First-principles data

| Crystal | Symmetry | Case | Theory | Remark | Computed minimum direct band gap [eV] | lab value |
|---|---|---|---|---|---|---|
| Ga$_2$InO$_6$Sc | R3 | +2.4% biaxial strain in the (0001) plane | HSE06 hybrid DFT | - | 4.150 | - |
| tungsten disulfide (WS$_2$) | P6$_3$/mmc | at 3 GPa | GW (G₀W₀@LDA) | doubtful: the k-points may have missed a band edge, or a crossing of bands | 2.415 | WS2 (P63/mmc) at ambient pressure: smallest direct gap 2.0 eV (300 K, A exciton transition energy, exciton binding not added) |
| AlBN$_2$ | Pmm2 | - | vdW-DF2 | - | 2.786 | - |
| ceria (CeO$_2$) | - | - | LAK | - | 2.240 | smallest direct gap 3.37 eV (fluorite, powder, diffuse reflectance) |